Calculated properties

La2NiPtO6 (P21/c) was studied in r2SCAN+U, where its largest atomic moment equals 1.67 μB, its magnetisation equals 0.00 T and its lead of parallel spins over the best other order equals -5 meV per magnetic atom.
Cs2FeCl6 (I4/mmm, #139) was studied in r2SCAN+rVV10, where its largest atomic moment equals 3.49 μB, its magnetisation equals 0.18 T, its size of the spin polarisation at Fermi level equals 100 % and its lead of parallel spins over the best other order equals 18 meV per magnetic atom.
TiFe6Ga6 (C2/m, #12) was studied in r2SCAN, where its largest atomic moment equals 2.59 μB, its magnetisation equals 0.87 T, its size of the spin polarisation at Fermi level equals 10 % and its lead of parallel spins over the best other order equals 66 meV per magnetic atom.
Within r2SCAN, ZnNi3Fe2O8 (R-3m, #166) (remark: the magnetic order is undecided) is found to have a largest atomic moment of 3.56 μB, a magnetisation of 0.50 T and a size of the spin polarisation at Fermi level of 100 %.
TlFeF6 (R-3, #148) was studied in r2SCAN+U, where its largest atomic moment equals 4.09 μB, its magnetisation equals 0.00 T and its lead of parallel spins over the best other order equals -8 meV per magnetic atom.
Within r2SCAN+U, MnBO3 (Pnma, #62) is found to have a largest atomic moment of 3.39 μB, a magnetisation of 1.00 T and a lead of parallel spins over the best other order of 5 meV per magnetic atom.
Within r2SCAN, Cu2FeTiS4 (P-42m, #111) is found to have a largest atomic moment of 3.24 μB, a magnetisation of 0.00 T and a lead of parallel spins over the best other order of -27 meV per magnetic atom.
RbV2Te2 (P4/mmm) was studied in r2SCAN+rVV10, where its largest atomic moment equals 2.21 μB, its magnetisation equals 0.00 T and its size of the spin polarisation at Fermi level equals 0.0 %.
When NaFeO2 (R-3m) is measured, the saturation moment per atom is 1.25 μB (in a saturating field, pulsed-field magnetization to 25 T). When NaFeO2 (β, Pna21) is measured, the ordered moment is 4.2 μB (for Fe, 290 K). Within r2SCAN+U, NaFeO2 (I-4m2, #119) is found to have a largest atomic moment of 3.68 μB, a magnetisation of 0.00 T and a lead of parallel spins over the best other order of -305 meV per magnetic atom.
Within r2SCAN, Y13Co6 (Im-3, #204) is found to have a largest atomic moment of 0.99 μB, a magnetisation of 0.06 T, a size of the spin polarisation at Fermi level of 35 % and a lead of parallel spins over the best other order of 28 meV per magnetic atom.
Within r2SCAN, U2Ni3Si (P63/mmc) is found to have a largest atomic moment of 1.50 μB, a magnetisation of 0.00 T, a size of the spin polarisation at Fermi level of 0.0 % and a lead of parallel spins over the best other order of -16 meV per magnetic atom.
Within r2SCAN, Ag3CuF6 (P4/mnc, #128) is found to have a largest atomic moment of 1.05 μB, a magnetisation of 0.00 T and a lead of parallel spins over the best other order of -29 meV per magnetic atom.